{"formula": "CoFe(AsO4)2", "sg": "P-4", "xc": "r2SCAN+U", "theoretical band gap [eV]": 1.76}
{"formula": "barium cyanamide", "sg": "I4/mcm", "xc": "r2SCAN+rVV10", "formation energy [eV/atom]": -0.99, "expt.": "BaCN2 (phase not stated): formation enthalpy -63.6 kcal/mol (298 K)"}
{"formula": "CoMnRhS4", "sg": "Imma", "xc": "r2SCAN meta-GGA", "formation energy [eV/atom]": -0.72}
{"formula": "4H-barium ruthenate", "sg": "P63/mmc", "xc": "DFT (PBE)", "volume [Å³/atom]": 13.8, "expt.": "BaRuO3 (R-3m): volume 13.78 Å³/atom (diffraction)"}